Compound, Symmetry, System, Theory, Remark, Result, experimental value
orthorhombic LaIrIn2(112) surface, Pbcm, -, r2SCAN, -, surface energy 0.9 J/m2, -
tetragonal Ti3Cu4Al2, I4/mmm, -, r2SCAN, the magnetic order is undecided, net magnetic moment 0.1 μB/atom, -
tetragonal HoNi2Ge2, I4/mmm, -, r2SCAN+rVV10, -, volume 16 Å³/atom, -
monoclinic Gd3SbO3, C2/m, -, r2SCAN, -, volume 19 Å³/atom, "volume 19.30 Å³/atom (293 K, diffraction)"
tetragonal Hf2AuSb3, P-4m2, -, r2SCAN, -, volume 23 Å³/atom, -
cubic CaFe3Ti4O12, Im-3, -, r2SCAN+U, -, volume 10 Å³/atom, -
monoclinic ScTi4Se8, C2, -, "a learned potential, at 300 K with vibrations, on a structure that the potential relaxed and DFT didn't", -, volume at 300 K with vibrations by a learned potential 21.41 Å³ per atom, -
orthorhombic Sr3Au4Sn4, Immm, -, r2SCAN, -, density 8.59 g/cm³; energy above competing phases 46 meV/atom; cohesive energy 3.58 eV/atom; states at Fermi level 0.40 per eV per atom, -
monoclinic Cu2SiS3, Cc, -, r2SCANh, -, "electronic permittivity 6.97; lowest optical vibration at Γ 69 cm⁻¹; highest vibration at Γ, with the longitudinal shift 599 cm⁻¹", -
GeV2O6, P42/mnm, -, r2SCAN+U, -, formation energy -2.3 eV/atom, -
orthorhombic Ca3Ge2O7, Cmc2_1, -, r2SCAN, -, density 4.68 g/cm³; energy above competing phases 82 meV/atom; cohesive energy 5.43 eV/atom, Ca3Ge2O7 (phase not stated): density 3.63 g/cm³
hexagonal Gd2Ni2Cl, P-6m2, -, r2SCAN+rVV10, -, bulk modulus 61 GPa, -
rhombohedral La2Al2Ge3, R-3m, spin-orbit: if heavy, linear response in r2SCAN, -, electron-phonon coupling λ 0.20, -
orthorhombic Sc7In3, Immm, -, PBEsol, the magnetic order is undecided, net magnetic moment 0.2 μB/atom, -
CaAg3Ga2, P6/mmm, -, r2SCAN, -, net magnetic moment 0.0 μB/atom, -
tetragonal MgHgSn2As4, I-4, -, r2SCAN+rVV10, -, lattice thermal conductivity along a at 300 K by the Boltzmann equation in r2SCAN 2.50 W/(m K); lattice thermal conductivity along b at 300 K by the Boltzmann equation in r2SCAN 2.50 W/(m K); lattice thermal conductivity along c at 300 K by the Boltzmann equation in r2SCAN 2.10 W/(m K); free path beyond which half of the heat is carried at 300 K by the Boltzmann equation in r2SCAN 61.5 nm; mean lattice thermal conductivity with one isotope of each element at 300 K by the Boltzmann equation in r2SCAN 2.39 W/(m K); share of the heat-carrying phonons' scattering that is by four-phonon collisions at 300 K by the Boltzmann equation in r2SCAN 27.8 %, -
orthorhombic Nd3NS3, Pnma, -, r2SCAN, 4f levels left out, calculated Kane energy of the transition across the least direct gap 0.00 eV, -
Y3InO6, Pnnm, (100) surface, r2SCAN, -, ionization energy 5.7 eV, -
monoclinic Sc8CoCu2(201) surface, C2/m, -, r2SCAN, -, work function 2.9 eV, -
hexagonal TmAuGe, P6_3mc, -, r2SCAN, 4f moments left out, net magnetic moment 0.0 μB/atom, -
ZrCuSiAs-type LaZnAsO, -, temperature: 300, Boltzmann equation in r2SCAN, -, "mean lattice thermal conductivity at 300 K by the Boltzmann equation in r2SCAN 6.12 W/(m K); lattice thermal conductivity in its worst direction at 300 K by the Boltzmann equation in r2SCAN 3.14 W/(m K); ratio of the best direction's lattice thermal conductivity to the worst's at 300 K by the Boltzmann equation in r2SCAN 2.42; mean width of the phonons, as a share of their frequency, in r2SCAN at 300 K 2.0 %; share of the lattice thermal conductivity that is tunnelling between modes at 300 K by the Boltzmann equation in r2SCAN 2.51 %", -
tetragonal La2TmSi2, P4/mbm, -, r2SCAN+rVV10, 4f moments left out, net magnetic moment 0.0 μB/atom, -
monoclinic NaNi3O6(001) surface, C2/m, -, r2SCAN, -, surface energy 0.5 J/m2, -
hexagonal LaPt2B, P6_222, -, r2SCAN, -, formation energy -1.0 eV/atom, -